Computed values

crystal; space group; system; experimental value; method; remark; result
SiC; P3m1; -; -; LDA; -; lowest optical phonon frequency at Γ (imaginary shown as negative) 165.2 1/cm
Mg2ZnSSe2; Imm2, orthorhombic; -; -; LDA; doubtful: it includes the strain energy of another functional's geometry; formation energy -1.1 eV per atom
YGaCO; R-3m; on the lattice of ScGaCO; -; r2SCAN; -; lowest optical phonon frequency at Γ (imaginary shown as negative) 83.50 1/cm
AuSn; P6/mmm; on the lattice of CuSn; unstrained AuSn (B8_1, P63/mmc): band gap = 0 eV (a metal, no gap); vdW-DF2; -; computed band gap 0.0 eV
CdZn2SeTeS; Cm, monoclinic; -; -; PET-OMat-S (machine-learned potential); -; bulk modulus 49 GPa
Ti2Rh; I4/mmm, tetragonal; -; -; rev-vdW-DF2; -; volume 15 Å^3/atom
aluminium antimonide; P63/mmc, hexagonal; -2% equibiaxial strain in (0001); unstrained AlSb (F-43m): volume = 28.86 Å³/atom (diffraction); LDA; -; volume 22 Å^3/atom
CuSiAsSe; R3m, rhombohedral; -; -; PBEsol; -; bulk modulus 79 GPa
ZrCo2Si2; I4/mmm; -; -; PBEsol; -; volume 13 Å^3/atom
K2NaBi; P63/mmc, hexagonal; -1% equibiaxial strain in (0001); -; r2SCAN; without LO-TO splitting; highest-frequency Γ mode without LO–TO splitting 154 1/cm
A15 V3Al; -; -; band gap = 0 eV (A15, a metal, no gap); LDA (VWN); -; computed band gap 0.0 eV
InGaAl4N3P3; Cm, monoclinic; -; -; PET-MAD-S 1.6 (machine-learned potential); -; volume 16 Å^3/atom
SrAlGaPo4; I222; -; -; TM; -; formation energy -0.6 eV per atom
AlB2-type zirconium boride; P6/mmm, hexagonal; -; C33 = 436 GPa (hexagonal), C44 = 247.5 GPa (single crystal, 300 K), Poisson's ratio = 0.144 (AlB2 type), Debye temperature = 910 K; r2SCAN; -; "C33 445.7 GPa; C44 256.3 GPa; νH 0.130; longitudinal wave speed cL in a polycrystal 9.628 km/s; speed of sound (shear waves, polycrystal) 6.280 km/s; θD from the mean sound velocity 942.3 K"
CrRh; P4/mmm, tetragonal; -; -; HSE06; without LO-TO splitting; highest-frequency Γ mode without LO–TO splitting 212 1/cm
MgCd3Hg2S6; P3m1, trigonal; -; -; B3LYP; -; lowest optical phonon frequency at Γ (imaginary shown as negative) 23.79 1/cm